Simulation summary

According to r²SCAN, CsNaCdSe2 [I-4m2] has a hole eff. mass (directional harmonic avg.) of 0.681 m_e.

According to DFT-LDA, As₄GeK₄Si [I222] has a cell volume per atom of 28.2 Å³/atom.

At the HSE level, AuGa₂La [R-3m] (remark: without LO-TO splitting) shows a top zone-centre optical mode of 180 cm^-1.

According to AM05, HHfN [F-43m] has a cell volume per atom of 10.0 Å³/atom.

According to HSE, Cu₅Ge [R32] ((0001) in-plane biaxial strain of +2.4%, no out-of-plane cell relaxation) has a DOS near EF (about ±0.2 eV) of 0.252 states/eV per atom, an E_strain of 12.61 meV per atom and a mean in-plane stress (negative in compression) of 6.107 GPa.

At the r²SCAN level, MoSn2Se6 [C2/m] shows a DOS near EF (about ±0.2 eV) of 0.276 states/eV per atom, a near-EF spin polarization of 64.64 % and a largest single-site spin moment (m_max) of 1.684 μ_B.

At the r²SCAN+SOC level, CdHg2Zn2Se5 [I-4m2] (-2% biaxial strain in the (001) plane) shows an E_strain of 3.649 meV per atom and a mean in-plane stress (negative in compression) of -1.126 GPa.

According to r²SCAN, Ba₂BrClO₂Zn [I4mm] has a lowest zone-center optical phonon frequency (negative if imaginary) of 67.17 cm^-1, a mean clamped-ion dielectric constant of 3.801, a mean long-wavelength refractive index of 1.950 and a birefringence (ne − no) of -0.036.

According to HSEsol, GeTiZn [P-6m2] (remark: without LO-TO splitting) has a top zone-centre optical mode of 249 cm^-1.

According to GGA-PBEsol, TaW2Ti [Imm2] has a cell volume per atom of 16.1 Å³/atom.

At the DFT-LDA level, PbTe₂ [I4/mcm] shows a DOS near EF (about ±0.2 eV) of 0.144 states/eV per atom.

At the MACE-MPA-0 (machine-learned potential) level, Ca₂In₂O₅ [I-42m] shows a Hill-averaged shear modulus GH of 25.66 GPa, a Hill Young's modulus EH of 70.61 GPa, a C11 of 109.0 GPa, a C12 of 73.20 GPa, a C13 of 90.97 GPa and a C33 of 158.1 GPa.

According to MACE-MPA-0 (machine-learned potential), AsAuSr₂ [R-3m] has a lowest zone-center optical phonon frequency (negative if imaginary) of 53.62 cm^-1.

At the GGA-PBEsol level, EuMn2As2 [P-3m1] (remark: not the ground state) shows a net magnetization of 2.25 μB per atom.

At the HSE level, Cl₆Li₂RbY [R-3] (under an applied pressure of 4 GPa) shows a calculated Eg^dir of 6.884 eV.

At the HSE level, ZrRu2Sn [Fm-3m] (+0.5% biaxial strain in the (001) plane) shows a lowest zone-center optical phonon frequency (negative if imaginary) of 186.6 cm^-1.

According to r²SCAN, AlNiPtZn [I-4m2] has a DOS near EF (about ±0.2 eV) of 0.300 states/eV per atom, a mean magnitude of the group velocity on the Fermi surface of 7.910 10⁵ m/s, a Drude plasma energy ħω_p averaged over directions of 6.828 eV, an ωp (basal plane) of 5.611 eV, an intraband plasma frequency ωp (E ∥ c) of 8.769 eV and a ρ × λ (directional average) of 10.52 10⁻¹⁶ Ω m².

According to SOGGA, GeRu₅ [P2/m] (+1% [010] uniaxial strain) has a calculated VBM–CBM gap of 0.00 eV.

At the r²SCAN level, ClF₂Rb [R-3m] shows a cell volume per atom of 25.9 Å³/atom.

According to MS-PBEl, AuFRaS [P4/nmm] has a cell volume per atom of 22.3 Å³/atom.

According to GGA-PBEsol, NbO₁₂Rb₄Ta₃ [Im-3m] has a calculated VBM–CBM gap of 1.87 eV.

At the HISS level, Cr2CoAl3 [P4/mmm] (remark: not the ground state; doubtful: it relaxed to a cell whose proportions differ from the given one's by over 8%; without LO-TO splitting) shows a top zone-centre optical mode of 391 cm^-1.

At the PET-OMat-S (machine-learned potential) level, BrI₂K₂Na [Immm] shows a bulk modulus of 12 GPa.

At the HSE level, cubic AlCs₂F₆Na [Fm-3m] (ε_biax = -2% in the (001) plane) shows a cell volume per atom of 16.2 Å³/atom. As measured, unstrained AlCs2F6Na (R-3m) has a volume of 16.46 Å³/atom (diffraction).

At the MACE-MPA-0 (machine-learned potential) level, As₄CaMg₅ [P-3m1] (remark: without LO-TO splitting) shows a top zone-centre optical mode of 266 cm^-1.

At the evGW0@PBEsol level, CaCu₂Se₂ [P-3m1] shows a calculated Eg^dir of 1.340 eV.

At the GGA-PBEsol level, MgO₂Zn [R-3m] (uniaxially strained by +1.6% along [0001], zero transverse strain) shows a calculated VBM–CBM gap of 2.12 eV. Experiment gives Mg0.5Zn0.5O (alloy) a band gap of 4.5 eV (film).

At the PET-OMat-S (machine-learned potential) level, Ge₇Pb₂Si₃ [P3m1] shows a C44 of 25.23 GPa, a VRH Poisson's ratio of 0.261, an isotropic aggregate VP of 4.064 km/s, a polycrystalline shear wave velocity of 2.311 km/s and a θD from the mean sound velocity of 258.8 K.

According to MACE-MPA-0 (machine-learned potential), As₂Mn₂Zr [I4/mmm] (remark: doubtful: it relaxed to a cell whose proportions differ from the given one's by over 8%) has a cell volume per atom of 15.8 Å³/atom.

At the r²SCAN level, SeZr [P-6m2] (in the ZrTe lattice) shows an average distance from each atom to its closest neighbor of 2.928 Å and a mean Se-site bond distance (CN = 6) of 2.928 Å.

According to DFT-LDA, Fe5Al3 [Im-3m] has a net magnetization of 0.51 μB per atom.

At the GGA-PBEsol level, PtTiZr [Imma] shows a lowest zone-center optical phonon frequency (negative if imaginary) of 70.88 cm^-1, an electron-phonon coupling strength λ of 0.557 and an electron MFP at 300 K of 2.418 nm.